Calculated properties

CsCoO2 (Cmce), pH: 14 by a Pourbaix diagram (r2SCAN+U, with tabulated energies of ions and oxides) => energy above the Pourbaix hull at pH = 14 and E = 1.6 V 0.33 eV/atom, fraction of non-O, non-H atoms dissolved or released as gas at pH 14 and 1.6 V 50 %, volume of oxygen-bearing solid decomposition products relative to the original volume at 1.6 V and pH 14 0.4
K₂Na₃TlO₄ (P2₁/m), pH: 14 by a Pourbaix diagram (r2SCAN, with tabulated energies of ions and oxides) => energy above the Pourbaix hull at pH = 14 and E = 1.6 V 0.70 eV/atom, fraction of non-O, non-H atoms dissolved or released as gas at pH 14 and 1.6 V 100 %, volume of oxygen-bearing solid decomposition products relative to the original volume at 1.6 V and pH 14 0.0